Computed values

Within HISS, Na2BaSrBi2 (space group P-4m2, tetragonal) is found to have a lowest ω_opt(Γ) (< 0 if imaginary) of 44.93 cm^-1.
Within hybrid DFT (HSE06), CaYPd2 (space group P4/mmm, tetragonal) is found to have a lowest ω_opt(Γ) (< 0 if imaginary) of 83.24 cm^-1.
Within DFT-PBEsol, Cu4TiTe4 (space group I-42m) (at 2 GPa) (remark: without LO-TO splitting) is found to have a top zone-centre optical mode of 291 cm^-1.
Within HSE12+SOC, LaHfNbO6 (space group P-31c, trigonal) is found to have a calculated electronic band gap of 5.9 eV.
Within DFT (r2SCAN), Ca2MgPd2 (space group Immm, orthorhombic) ((001) in-plane biaxial strain of +1.6%) is found to have a near-Fermi-level density of states (DOS, window half-width ≈ 0.2 eV) of 0.404 states/eV per atom, an E(ε) − E(0) of 4.108 meV per atom and an average in-plane stress (σxx + σyy)/2 (tensile > 0) of 1.774 GPa.
Within DFT (r2SCAN), CsAgSn2O3 (space group C2, monoclinic) is found to have a D_calc of 5.386 g/cc, an average nearest-neighbor distance ⟨dNN⟩ of 2.210 Å, an a-axis lattice constant of 11.77 Å, a unit-cell parameter b of 8.972 Å, a c-axis lattice parameter of 8.438 Å and a lattice angle β of the conventional cell of 133.3 °.
rhombohedral Al4C3 (space group R-3m, rhombohedral) (ε_[1-100] = -3%, uniaxial) was studied in DD-r²SCANH, where its calculated min. direct gap equals 3.070 eV.
Within hybrid DFT (HSE06), Hg3ZnS2Te2 (space group Pmm2, orthorhombic) ((001) in-plane biaxial strain of +2.4%) is found to have a calculated min. direct gap of 0.303 eV.
Sr2TaNbO7 (space group Cm, monoclinic) ((001) in-plane biaxial strain of -4.5%) was studied in DFT (r2SCAN), where its maximum first-shell Sr–neighbour separation r_max equals 2.555 Å and its lattice strain perpendicular to the (001) planes equals 6.360 %.
HfSi3C4 (space group Amm2) was studied in PET-OMAD-S (machine-learned potential) (remark: without LO-TO splitting), where its top zone-centre optical mode equals 842 cm^-1.
Within GFN1-xTB (tight binding), Pb3Bi2Te6 (space group R-3m) is found to have a c44 of 35.65 GPa and a polycrystalline Poisson's ratio ν (Hill average) of 0.367.
Within rVV10, In2AlGaTe4 (space group I-42m, tetragonal) is found to have an E_form of -0.3 eV atom⁻¹.
Within PET-OMAD-S (machine-learned potential), dolomite CaMgC2O6 (uniaxial ε_[0001] = +1.5%, ε⊥ = 0) is found to have an E(ε) − E(0) of 0.786 meV per atom and an axial stress under uniaxial loading (tensile positive) of 1.558 GPa.
LiBeP (space group P-6m2, hexagonal) was studied in DFT (r2SCAN), where its cell volume per atom equals 13 Å³ per atom. Experimentally, LiBeP (P4/nmm) has a volume of 13.15 Å³/atom (diffraction).
Within hybrid DFT (HSE06), AuLaO2 (space group P63/mmc) is found to have a calculated min. direct gap of 1.836 eV.
Nb2W2O11 (space group R-3m, rhombohedral) was studied in DFT-PBEsol (remark: doubtful: it includes the strain energy of another functional's geometry), where its E_form equals -2.4 eV atom⁻¹.
LaAgF4 (space group P4/mmm, tetragonal) was studied in SevenNet-0 (machine-learned potential), where its cell volume per atom equals 17 Å³ per atom.
VCo (space group Pm-3m, cubic) was studied in HSEsol (remark: without LO-TO splitting), where its top zone-centre optical mode equals 263 cm^-1.
anatase TiO2 (space group I41/amd) (+3% shear strain between [001] and [100]) was studied in r²SCAN+D3(BJ)-ATM (remark: doubtful: the differences between the cells may be largely numerical noise or rounding), where its static k value equals 45. Experiment gives unstrained TiO2 (anatase, I41/amd) a static permittivity of 31 (298 K, at 1 MHz).
Within non-SCC DFTB (tight binding), quartz (SiO2) (space group P3221, trigonal) (+2% biaxial strain in (0001), no Poisson relaxation) is found to have an E(ε) − E(0) of 2.236 meV per atom and an average in-plane stress (σxx + σyy)/2 (tensile > 0) of 1.402 GPa.
CsInS2 (space group I-4m2, tetragonal) was studied in PET-OMAD-S (machine-learned potential), where its cell volume per atom equals 28 Å³ per atom.
Within DFT (r2SCAN), AlNiCu4 (space group P4/mmm, tetragonal) is found to have an E_form of -0.1 eV atom⁻¹.
KAgF2 (space group P63/mmc, hexagonal) was studied in DFT (r2SCAN) (remark: without LO-TO splitting), where its top zone-centre optical mode equals 350 cm^-1.
SbF3 (space group Ama2, orthorhombic) was studied in rVV10, where its calculated min. direct gap equals 4.673 eV.